Calculated properties

## stannite Cu2MnSnS4 (space group I-42m)
PBE results
unit-cell parameter a: 5.513 Å
lattice parameter c: 10.89 Å
measured: a = 5.52, c = 10.812 Å (295 K, powder XRD)

## YAl3O6 (space group R3)
LDA results
unit-cell parameter a: 4.979 Å
lattice parameter c: 13.03 Å
density: 4.733 g/cc
mean nearest-neighbor separation: 1.888 Å
mean interatomic distance between aluminum and its 6 nearest neighbouring atoms: 1.911 Å

## ordered PtS0.5Se1.5 (space group Cm)
PBE+D3(BJ) results
unit-cell parameter a: 11.56 Å
lattice constant b: 3.723 Å
lattice parameter c: 6.444 Å

## Ti2Sn (space group P63/mmc), point defect In_Sn, 16.7% In-doped
PBEsol results
unit-cell parameter a: 4.690 Å
lattice parameter c: 5.573 Å
mean dopant–neighbour distance over the 11 closest atoms: 2.911 Å
volumetric strain based on volume per atom: 0.097 %

## Pd5Pt3Ge4Si4 (space group Pm)
PBEsol results
remark: doubtful: the k-mesh, or the interpolation on it, may be too coarse
unit-cell parameter a: 5.642 Å
lattice constant b: 3.575 Å
lattice parameter c: 12.17 Å

## CsRbAu2Se2 (space group Amm2)
PBE results
unit-cell parameter a: 7.278 Å
lattice constant b: 7.168 Å
lattice parameter c: 8.678 Å
density: 5.651 g/cc
mean nearest-neighbor separation: 2.831 Å
shortest interatomic distance: 2.450 Å

## MgZnSnO4 (space group Imma), Bi substituting for Sn, 1 in 4
PBEsol results
unit-cell parameter a: 6.097 Å
lattice constant b: 6.316 Å
lattice parameter c: 8.735 Å
mean dopant–neighbour distance over the 6 closest atoms: 2.223 Å
volumetric strain based on volume per atom: 2.363 %

## Co3Pt5GeSi7 (space group Pm), point defect Al_Si (site 5 of 7), 7.14% Al-doped
r2SCAN results
unit-cell parameter a: 7.988 Å
lattice constant b: 3.514 Å
lattice parameter c: 8.007 Å
mean dopant–neighbour distance over the 8 closest atoms: 2.577 Å
volumetric strain based on volume per atom: 0.509 %